First-principles data

orpiment (As$_2$S$_3$) in #14, uniaxially strained by -3.6% along [001], zero transverse strain by MACE-MPA-0+D3(BJ) (machine-learned potential) (remark: doubtful: it relaxed to a cell whose proportions differ from the given one's by over 8%) -> total energy per atom referenced to zero strain 10.09 meV atom⁻¹, tension-positive uniaxial stress -4.122 GPa
trigonal VMo$_2$Si$_3$C$_6$ in #156, uniaxially strained by +3% along [1$\bar{1}$00], zero transverse strain by mBEEF -> DOS within ~0.4 eV of E$_F$ 0.303 states/eV per atom, total energy per atom referenced to zero strain 10.98 meV atom⁻¹, tension-positive uniaxial stress 10.61 GPa
monoclinic ScWMo$_4$ in #12, uniaxial [001] strain of -2% by DFT-r2SCAN -> lattice parameter along the a axis 10.22 Å, b lattice parameter 3.189 Å, unit-cell parameter c 6.255 Å, D$_{calc}$ 10.49 g/cc, nearest-neighbor distance averaged over all atoms 2.707 Å, shortest center-to-vertex distance in the W coordination polyhedron 2.775 Å
cubic CoRhAl in #216 by DFT-PBEsol -> DOS within ~0.2 eV of E$_F$ 0.873 states/eV per atom, mean Fermi speed 3.040 10⁵ m/s, spin polarisation near the Fermi level -60.47 %, largest atomic spin magnetic moment 1.708 μB
cubic NbIr$_2$ in #227 by PET-OMat-S (machine-learned potential) -> Hill-averaged shear modulus G$_H$ 138.0 GPa, Young's modulus (Voigt–Reuss–Hill average) 353.8 GPa, elastic stiffness constant C$_{11}$ 405.0 GPa, elastic stiffness constant C$_{12}$ 203.6 GPa, elastic stiffness constant C$_{44}$ 170.3 GPa, Poisson's ratio (Voigt–Reuss–Hill average) 0.282
cubic FeCo$_3$N in #221 by DFT-PBEsol -> lattice parameter along the a axis 3.685 Å, D$_{calc}$ 8.184 g/cc, nearest-neighbor distance averaged over all atoms 1.995 Å, shortest center-to-vertex distance in the N coordination polyhedron 1.843 Å, longest center-to-vertex distance in the N coordination polyhedron 1.843 Å
ilmenite NiTiO3 in R-3, at 8 GPa by DFT-PBEsol -> average volume per atom 9 Å^3/atom [experiment: NiTiO3 (R-3) at ambient pressure: volume 10.08 Å³/atom (diffraction)]
triclinic PbSnTe$_2$ in #1 by DFT-HSE06 (remark: doubtful: it includes the strain energy of another functional's geometry) -> E$_{form}$ -0.3 eV atom⁻¹
rhombohedral Sr$_2$BaAsPO$_8$ in #160 by DFT-r2SCAN -> average volume per atom 14 Å^3/atom
SbAl7P2As6 in Pm by DFT-HSE06 -> conduction-band effective mass 0.30 m_e
cubic Fe$_{13}$Ge$_3$ in #221, uniaxial [111] strain of +1.5% by DFT-HSE06 -> DOS within ~0.4 eV of E$_F$ 0.323 states/eV per atom, spin polarisation near the Fermi level -27.99 %, largest atomic spin magnetic moment 3.131 μB
hexagonal Co$_4$ZnGaN$_2$ in #187 by DFT-PBEsol -> B$_0$ 203 GPa
B1 BaO, shear strain of +4.5% between the [001] and [110] directions by DFT-HSE06 -> theoretical bandgap energy 3.3 eV [experiment: unstrained BaO (cubic, Fm-3m): band gap 3.8 eV (300 K)]
monoclinic Mg$_2$Cd$_4$Se$_4$TeS in #8 by PET-OMat-S (machine-learned potential) -> Hill-averaged shear modulus G$_H$ 15.39 GPa, Young's modulus (Voigt–Reuss–Hill average) 41.30 GPa, Poisson's ratio (Voigt–Reuss–Hill average) 0.342, longitudinal sound velocity v$_l$ (polycrystalline) 3.729 km s⁻¹, isotropic aggregate V$_S$ 1.827 km s⁻¹, Debye temperature from elastic constants 198.3 K
tetragonal V$_5$OsSi$_2$ in #115 by DFT-PBEsol -> average volume per atom 13 Å^3/atom
In4Ga2P3As3 in P3m1 by optB88-vdW (remark: doubtful: it includes the strain energy of another functional's geometry) -> E$_{form}$ -0.2 eV atom⁻¹
monoclinic Al$_3$BAs$_4$ in #8, lattice fixed to that of Ga$_3$BAs$_4$ by AM05 -> theoretical bandgap energy 0.8 eV
cubic FeIr$_3$ in #221, uniaxial [001] strain of +1.6% by DFT-r2SCAN -> average volume per atom 14 Å^3/atom
W4Fe5Ge in P4/mmm by PBEsol+DMFT -> largest long-lived d-shell local moment in the paramagnetic state 1.641 μB, largest instantaneous d-electron local moment 2.180 μB
Ca4Bi4O8IBr3 in Cm, -1% biaxial strain in the (010) plane by DFT-PBEsol -> directional harmonic mean hole mass ⟨1/m$_h$*⟩⁻¹ 1.667 m_e, total energy per atom referenced to zero strain 1.465 meV atom⁻¹, mean in-plane normal stress in the tension-positive convention -0.998 GPa
orthorhombic LaMn$_2$SiN in #63, uniaxial [100] strain of +1.5% by PBEsol+DMFT -> largest long-lived d-shell local moment in the paramagnetic state 3.586 μB, largest instantaneous d-electron local moment 3.789 μB
orthorhombic AgH$_2$OCl in #51, biaxially strained by -2% in the (001) plane by DFT-r2SCAN -> median of the energy distribution of optical transitions 9.276 eV, total energy per atom referenced to zero strain 1.241 meV atom⁻¹, mean in-plane normal stress in the tension-positive convention -0.604 GPa
rhombohedral Sc$_4$AuNi$_2$Zn in #166 by WC (remark: doubtful: it includes the strain energy of another functional's geometry) -> E$_{form}$ -0.5 eV atom⁻¹
triclinic CoMn$_2$NbO$_6$ in #1 by r2SCANh -> largest atomic spin magnetic moment 4.356 μB
rhombohedral MgHg$_2$ZnTe$_4$ in #160, R3m ordered phase, 10% dissimilar pairs by DFT-r2SCAN -> average volume per atom 33 Å^3/atom
tetragonal ScTiNi$_2$ in #123 by DFT-HSE06 (remark: doubtful: it includes the strain energy of another functional's geometry) -> E$_{form}$ -0.4 eV atom⁻¹
orthorhombic Ag$_2$InSbSe$_4$ in #67 by DFT (LDA) -> DOS within ~0.4 eV of E$_F$ 0.261 states/eV per atom
monoclinic Zr$_4$HfAlN$_6$ in #12, biaxially strained by +1% in the (001) plane by DFT-r2SCAN -> average volume per atom 13 Å^3/atom
tetragonal MnGe$_4$S$_5$ in #79, ferromagnetic (101) sheets with alternating magnetization by SCAN+rVV10 (remark: doubtful: it includes the strain energy of another functional's geometry) -> E − E$_{FM}$ (FM-initialized reference) -8.25 meV per Mn atom
orthorhombic InAl$_2$GaP$_3$Sb in #44 by PBEsol+D3(BJ) (remark: doubtful: it includes the strain energy of another functional's geometry) -> E$_{form}$ -0.2 eV atom⁻¹
tetragonal BaSrZrTaO$_6$ in #129, shear strain of +1.5% between the [001] and [110] directions by r2SCAN-L -> DOS within ~0.4 eV of E$_F$ 0.203 states/eV per atom
monoclinic Sr$_3$Hg$_2$P$_4$ in #12, biaxially strained by +3% in the (010) plane by PET-OMat-S (machine-learned potential) -> average volume per atom 26 Å^3/atom